Calculated properties

When CdI2-type HfSe2 ((0001) plane strained biaxially by +1.5%) is calculated with PBE+D3(BJ), the volume per atom is 25 Å^3/atom.
When Cs2LiMnC6N6 (Fm-3m) (-2% uniaxial strain along [110]) is calculated with SevenNet-0 (machine-learned potential), the volume per atom is 19 Å^3/atom. In the lab, unstrained Cs2LiMnC6N6 (Fm-3m) shows a volume of 18.96 Å³/atom (diffraction).
When monoclinic BaNCSCl (P21/m) (+1.5% uniaxial strain parallel to [010]) is calculated with PET-OMat-S+D3(BJ) (machine-learned potential), the volume per atom is 23 Å^3/atom. In experiments on unstrained BaNCSCl (P21/m), the volume is 23.32 Å³/atom (diffraction).
We ran r2SCAN meta-GGA on In4SiO8 (C2/m) (at 1.5 GPa) and found that its volume per atom is 13 Å^3/atom.
We ran PET-OMat-S (machine-learned potential) on GeSi5N8 (Pm) (-0.75% biaxial strain in the (001) plane) and found that its volume per atom is 11 Å^3/atom.
We ran DFT (PBE) on GaAlSb2 (C2/m) (+1% biaxial strain in the (001) plane) and found that its volume per atom is 24 Å^3/atom.
We ran DFT (PBEsol) on monoclinic AlGaB2N4 (Cm) (+1.5% uniaxial strain parallel to [001]) and found that its volume per atom is 8 Å^3/atom.
We ran MACE-MPA-0 (machine-learned potential) on orthorhombic Ga2PAs (Pmn21) and found that its volume per atom is 22 Å^3/atom.
We ran rigid-ion Morse (force field) on monoclinic TiGeSiO6 (P2) and found that its volume per atom is 17 Å^3/atom.
When orthorhombic SnZnMgO4 (Imma) ((001) plane strained biaxially by +1.6%) is calculated with rigid-ion Morse (force field), the volume per atom is 11 Å^3/atom.
When orthorhombic Sn2S3Se (Ima2) ((001) plane strained biaxially by +2%) is calculated with SevenNet-0 (machine-learned potential), the volume per atom is 26 Å^3/atom.
When orthorhombic Sn2NiCoCu4 (Amm2) (+2.4% uniaxial strain parallel to [001]) is calculated with SevenNet-l3i5 (machine-learned potential), the volume per atom is 14 Å^3/atom.
We ran PET-OMAD-S (machine-learned potential) on trigonal Al2GaN3 (P-3m1) ((10-10) plane strained biaxially by +3.6%) and found that its volume per atom is 9 Å^3/atom.
We ran PET-MAD-S 1.6+D3(BJ) (machine-learned potential) on monoclinic SnMg2GeN4 (Pc) ((100) plane strained biaxially by +0.75%) and found that its volume per atom is 13 Å^3/atom.
We ran PET-OMat-S (machine-learned potential) on rhombohedral In2Sc3N5 (R-3m) (under 8 GPa) and found that its volume per atom is 12 Å^3/atom.
When orthorhombic Nb2S5 (Cmmm) is calculated with PET-MAD-S 1.6 (machine-learned potential), the volume per atom is 25 Å^3/atom.
We ran PET-OMAD-S (machine-learned potential) on Hf2TiN3 (C2/m) (-2% uniaxial strain along [001]) and found that its volume per atom is 11 Å^3/atom.
We ran r2SCAN meta-GGA on monoclinic Ta7ZrC8 (P2/m) (under 5 GPa) and found that its volume per atom is 11 Å^3/atom.
When monoclinic Al3GaIn2N6 (Cm) (+0.8% uniaxial strain parallel to [010]) is calculated with DFT (PBEsol), the volume per atom is 12 Å^3/atom.
When rhombohedral NbNa2NO6 (R32) (under 5 GPa) is calculated with SevenNet-l3i5 (machine-learned potential), the volume per atom is 13 Å^3/atom.
We ran MACE-MPA-0 (machine-learned potential) on Sn5Ge3 (P-43m) (-1.2% biaxial strain in the (001) plane) and found that its volume per atom is 30 Å^3/atom.
We ran PET-MAD-S 1.6 (machine-learned potential) on trigonal ZrHf2O6 (P-3m1) (under 2.5 GPa) and found that its volume per atom is 11 Å^3/atom.
We ran PET-OMat-S (machine-learned potential) on CaSn (Cmcm) (-1% uniaxial strain along [001]) and found that its volume per atom is 31 Å^3/atom.
When cubic Ca2SbPO6 (Fm-3m) is calculated with r2SCAN meta-GGA, the volume per atom is 12 Å^3/atom.